{"formula": "aluminium niobate", "sg": "Pbcn", "xc": "HSE06", "HSE06 bulk modulus [GPa]": 253, "shear modulus (HSE06) [GPa]": 122, "Young's modulus E from the HSE06 hybrid functional [GPa]": 315}
{"formula": "Ca2Sb2O7", "sg": "Fd-3m", "xc": "HSE06", "HSE06 bulk modulus [GPa]": 166, "shear modulus (HSE06) [GPa]": 106, "Young's modulus E from the HSE06 hybrid functional [GPa]": 262, "lab value": "Ca2Sb2O7 (Imma): bulk modulus = 154.6 GPa (295 K, high-pressure X-ray diffraction to 9.23 GPa)"}
{"formula": "Ag2ZnIn", "sg": "Pmmn", "xc": "HSE06", "HSE06 bulk modulus [GPa]": 77, "shear modulus (HSE06) [GPa]": 30, "Young's modulus E from the HSE06 hybrid functional [GPa]": 79}
{"formula": "Rb8Sr6Lu6SnTe7O42", "sg": "R-3", "xc": "HSE06", "HSE06 bulk modulus [GPa]": 143, "shear modulus (HSE06) [GPa]": 90, "Young's modulus E from the HSE06 hybrid functional [GPa]": 224}
{"formula": "corundum-type cobaltic oxide", "xc": "HSE06", "HSE06 bulk modulus [GPa]": 286, "shear modulus (HSE06) [GPa]": 183, "Young's modulus E from the HSE06 hybrid functional [GPa]": 453}
{"formula": "antipolar orthorhombic hafnia", "xc": "HSE06", "HSE06 bulk modulus [GPa]": 241, "shear modulus (HSE06) [GPa]": 126, "Young's modulus E from the HSE06 hybrid functional [GPa]": 321, "lab value": "bulk modulus = 220 GPa (at room temperature, by x-ray diffraction under pressure); HfO2 (P21/c): shear modulus = 109.2 GPa (powder, sonic resonance at room temperature); HfO2 (monoclinic, P21/c): Young's modulus = 240 GPa (298 K)"}
{"formula": "Pt2CuGa", "sg": "I4/mmm", "xc": "HSE06", "HSE06 bulk modulus [GPa]": 207, "shear modulus (HSE06) [GPa]": 67, "Young's modulus E from the HSE06 hybrid functional [GPa]": 180}